First-principles data

Crystal & Symmetry & System & Method & Remark & Result & expt. \\
\hline
LaTiO3 (lanthanum titanium trioxide) & P-3m1, #164 & at 10 GPa & PBEsol+U & - & maximum site-projected spin moment 0.700 μ_B & LaTiO3 (orthorhombic, Pnma) at ambient pressure: ordered moment = 0.45 μB (for Ti, 10 K) \\
3R-CrCuO2 & - & at 10 GPa & vdW-DF-cx & - & maximum site-projected spin moment 2.821 μ_B & CrCuO2 (R-3m): ordered moment = 2.8 μB (for Cr, give or take 0.2, the largest moment of an elliptical helix, at 5 K, by neutron diffraction, on a single crystal) \\
TiBr3 (titanium(III) bromide) & - & sheet, -0.75% biaxial strain in its plane & MS2 & doubtful: the run may have ended in a false, metastable or unconverged electronic or spin state & maximum site-projected spin moment 0.899 μ_B & - \\
La2Mn2O7 & Fd-3m & - & LDA+U & - & maximum site-projected spin moment 3.082 μ_B & - \\
MnZnOS & P3m1, #156 & -2.25% uniaxial strain along [0001], other dimensions held & PBE & - & maximum site-projected spin moment 4.415 μ_B; strain energy 3.794 meV/atom; uniaxial normal stress (compression negative) -3.055 GPa & - \\
BiFe2AlO6 & R3 & +3.6% shear strain between [1-100] and [0001] & LDA & - & maximum site-projected spin moment 3.880 μ_B & - \\
NiSnTa2O8 & C2/m, #12 & - & LDA & - & maximum site-projected spin moment 1.515 μ_B & - \\
Ca2Ti2MnO8 & C2/m, #12 & -1% biaxial strain in the (001) plane & r2SCANh & - & maximum site-projected spin moment 2.570 μ_B & - \\